DFT results

- TiSi3O8 in Immm, F_O defect (site 2 of 3), on 1 of 24 sublattice sites: PBEsol+U net spin moment of the cell 1 μB, largest spin moment on one atom 0.805 μB
- 3R-AgInO2, Ag_In^{0} defect, supercell of 28 atoms: GGA-PBE mean outward shift of the defect site's first shell of neighbours 0.034 Å, largest shift of a host atom 0.034 Å
- Bi4Sb2Te9 in Cm, two-dimensional structure, 1L nanosheet: r²SCAN+D4 calculated smallest direct gap 1.275 eV
- In2Ga3N2As3 (100) surface in Imm2, film thickness 7.8 Å: MACE-MPA-0 (machine-learned potential) surface energy 0.4 J/m²
- gamma-MoNi3 (100) surface, film thickness 8.5 Å: PW91 surface energy 2.4 J/m²
- ordered KNaSi0.75Ge0.25As2 in C2: GGA-PBEsol (remark: doubtful: it includes the strain energy of another functional's geometry) energy of mixing from KNaGeAs2 and KNaSiAs2 in the Ima2 structure 0.512 meV/atom
- Nb2VCN2 in I4/mmm, v_Nb^{0} defect, supercell of 30 atoms: GGA-PBE mean outward shift of the defect site's first shell of neighbours 0.011 Å, largest shift of a host atom 0.158 Å
- In3Sn in Fm-3m: r2SCAN meta-GGA (remark: doubtful) density of states within about 0.4 eV of the Fermi level 0.423 states/eV per atom
- ordered Hf0.2Zr0.2Ti0.6N in Imm2: GGA-PBEsol density of states within about 0.4 eV of the Fermi level 0.406 states/eV per atom, energy of mixing from HfZr4N5 and HfTi4N5 in the Immm structure 32.12 meV/atom
- InI, (001)-oriented slab, ca. 12 Å thick: r2SCAN meta-GGA calculated smallest direct gap 1.736 eV
- Li4CdP2 (11-20) surface in R-3m, film thickness 6.6 Å: BLYP electron affinity 2.7 eV
- WSeTe in P63mc, P substituting for Se, 1 in 8: r²SCAN+D3(BJ) calculated widest gap near the Fermi level 0.299 eV, calculated gap between filled and empty levels 0.000 eV
- wurtzite-derived MgGeN2: MACE-MPA-0 (machine-learned potential) formation energy -0.6 eV per atom
- ZnO: GGA-PBEsol volume 12 Å³ per atom [measured: volume = 11.90 Å³/atom (298 K, diffraction)]
- SnTe2 in I41/amd, neutral Te vacancy, 24-atom cell: DFT-LDA density of states within about 0.4 eV of the Fermi level 0.525 states/eV per atom
- PtPdSi2 in P21/m, (001) surface, 18.2 Å film: r2SCAN meta-GGA density of states within about 0.2 eV of the Fermi level 0.335 states/eV per atom
- Al3As2Sb in P3m1, (11-20) surface, 8.3 Å film: vdW-DF2 calculated smallest direct gap 1.376 eV
- lonsdaleite (C) in P6_3/mmc, (10-10) surface plane, H-terminated 10.8 Å slab: GGA-PBEsol calculated band gap 2.1 eV [measured: bulk C (phase not stated): band gap = 5.5 eV (indirect)]
- InGaP2 in P3m1, Zn substituting for Ga (site 1 of 3), 1 in 9: GGA-PBE lattice constant a 4.047 Å, lattice constant c 19.90 Å, mean distance from the doped site to its 4 nearest neighbours 2.431 Å, change in volume per atom -0.352 %
- RhCo in P-6m2: GGA-PBE volume 13 Å³ per atom
- TlF, two-dimensional structure: HSE03 electron affinity 1.9 eV
- K2NaCl3 in P-3m1, O_Cl defect (next to 6 K), on 1 of 12 sublattice sites: GGA-PBEsol substitution energy 3.1 eV
- ordered Si0.25Ge0.75O2 in P2: HSE06 hybrid DFT (remark: doubtful: it includes the strain energy of another functional's geometry) energy of mixing from GeO2 and SiO2 in the Pbcn structure 12.36 meV/atom
- HfTiSi4 in Amm2, (010) surface, 7.2 Å film: GGA-PBEsol mean distance to the nearest neighbour 2.487 Å, distance between the film's outermost nuclei 5.948 Å, shortest distance between two atoms 2.375 Å
- D022 ZrAl3 in I4/mmm, (100) surface, 4.0 Å film: r2SCAN meta-GGA density of states within about 0.2 eV of the Fermi level 0.954 states/eV per atom
- ordered ZrSn0.5Si0.5O4 in I-4m2: HSE06@PBE calculated band gap 5.2 eV
- Na2ZnGeO4 (010) surface in C2/m, film thickness 6.1 Å: GGA-PBE ionization potential 5.3 eV
- SrRuO3 in Cmcm, V_O^{0} defect (4-fold site), supercell of 30 atoms: DFT-LDA largest shift of a host atom 0.090 Å
- Mg3P2 (11-20) surface in P-3m1, film thickness 6.2 Å: GGA-PBEsol mean distance to the nearest neighbour 2.551 Å, distance between the film's outermost nuclei 4.378 Å, shortest distance between two atoms 2.505 Å
- ThGeSe in I4/mmm: PET-OMat-S (machine-learned potential) shear modulus (Hill average) 56.01 GPa, Young's modulus (Hill average) 138.4 GPa, elastic constant C11 162.3 GPa, elastic constant C12 50.34 GPa, elastic constant C13 53.12 GPa, elastic constant C33 147.9 GPa
- ordered ScTa0.5Nb0.5N2 (11-20) surface in P-6m2, film thickness 7.7 Å: GGA-PBEsol (remark: doubtful: it includes the strain energy of another functional's geometry) surface energy 3.3 J/m²
- B12AsP in R3m: DFT-LDA highest zone-centre vibration of the computed cell 1049 cm⁻¹